Calculated properties

Q: What does vdW-DF give for a sheet of SnPtS4 (space group C2/m) (1 layer)?
A: The E_vac − E_CBM is 5.17 eV.

Task: estimate the HSE06@PBE result for the (010) surface of tantalum niobium oxide (TaNbO5) (space group Cm, No. 8) (thickness t = 9.6 Å).
Answer: E_vac − E_CBM 3.26 eV

Q: What does r2SCAN+rVV10 give for alpha-gallium nitride(10-10) (thickness t = 11.2 Å)?
A: The E_vac − E_CBM is 4.17 eV.
As measured, the (10-10) surface of GaN (P63mc) has an electron affinity of 4.06 eV ((10-10) face, scanning tunnelling spectroscopy in vacuum).

Task: estimate the DFT-LDA result for a two-dimensional crystal of BP (boron phosphide) (space group P6_3/mmc, No. 194) (2-layer slab).
Answer: E_vac − E_CBM 5.08 eV

Q: What does DFT (PBEsol) give for a sheet of InGaSe2 (space group R3m) (2 layers) (remark: doubtful)?
A: The E_vac − E_CBM is 4.77 eV.

Q: What does DFT-LDA give for Al1 As1 In2 Sb2(11-20) (space group P3m1, No. 156) (thickness t = 6.6 Å)?
A: The E_vac − E_CBM is 4.76 eV.

Q: What does PBE+D3(BJ) give for a sheet of BiSbTe3 (space group P21/m) (1 layer)?
A: The E_vac − E_CBM is 4.23 eV.

Task: estimate the hybrid DFT (HSE06) result for a two-dimensional crystal of As1 N2 Sb1.
Answer: E_vac − E_CBM 2.75 eV

Task: estimate the DFT (PBE) result for the (001) surface of barium manganese oxide (Ba2MnO3) (space group C2/c, No. 15) (thickness t = 19.0 Å) (remark: not the ground state).
Answer: E_vac − E_CBM 1.57 eV

Q: What does DFT-LDA give for the (001) surface of low cristobalite (silica) (thickness t = 8.8 Å)?
A: The E_vac − E_CBM is 4.73 eV.
When SiO2 (amorphous) is measured, the electron affinity is 0.9 eV (298 K).

Q: What does HSE06@PBE give for the (11-20) surface of rhombohedral BiAlO3 (space group R3c) (5.4 Å film)?
A: The E_vac − E_CBM is 2.43 eV.

Task: estimate the DFT-LDA result for a two-dimensional crystal of HfSe2 (hafnium diselenide).
Answer: E_vac − E_CBM 5.32 eV

Q: What does WC give for Ge2 N2 O1(010) (space group Cmc2_1, No. 36) (thickness t = 8.8 Å)?
A: The E_vac − E_CBM is 4.82 eV.

Task: estimate the PBE+D3(BJ) result for a two-dimensional crystal of beta-indium monoselenide (2-layer slab).
Answer: E_vac − E_CBM 4.60 eV
Measurements on InSe (layered, R3m) find an electron affinity of 4.45 eV (few layers).

Q: What does HSE06@PBE give for a two-dimensional crystal of orthorhombic germanium selenide (number of layers: 1)?
A: The E_vac − E_CBM is 3.14 eV.
Experimentally, GeSe (Pnma) has an electron affinity of 4.27 eV (ionisation energy less the band gap).

Task: estimate the DFT-LDA result for Mg1 Pb1 Se1 Te1(11-20) (space group R3m, No. 160) (thickness t = 6.4 Å).
Answer: E_vac − E_CBM 4.21 eV

Task: estimate the DFT (PBE) result for the (010) surface of indium aluminum gallium phosphide (InAlGa2P4) (space group Cm, No. 8) (thickness t = 7.9 Å).
Answer: E_vac − E_CBM 3.80 eV

Q: What does DFT (r2SCAN) give for cuprite-structure silver oxide(111) (thickness t = 10.7 Å)?
A: The E_vac − E_CBM is 4.51 eV.

Task: estimate the hybrid DFT (HSE06) result for Ge1 S3 Sn4 Te2(010) (space group R3m, No. 160) (thickness t = 8.3 Å).
Answer: E_vac − E_CBM 3.58 eV

Q: What does TPSS give for ordered Ge0.5Sn0.5O2(010) (space group Cmmm, No. 65) (thickness t = 10.0 Å)?
A: The E_vac − E_CBM is 5.97 eV.

Task: estimate the DFT (PBE) result for ordered GaAs0.8Sb0.2(010) (space group Cm, No. 8) (thickness t = 8.1 Å).
Answer: E_vac − E_CBM 3.80 eV

Task: estimate the DFT (PBE) result for the (101) surface of SrNi2As2 (space group I4/mmm) (3.9 Å film).
Answer: E_vac − E_CBM 4.50 eV

Q: What does PBE+D3(BJ) give for a sheet of In2SeS (space group R3m) (4 layers) (remark: doubtful)?
A: The E_vac − E_CBM is 5.15 eV.

Q: What does DFT (PBE) give for B1 strontium telluride(110) (thickness t = 9.5 Å)?
A: The E_vac − E_CBM is 2.46 eV.
When SrTe (Fm-3m) is measured, the electron affinity is 2.4 eV (temperature dependence of conductivity and thermionic emission).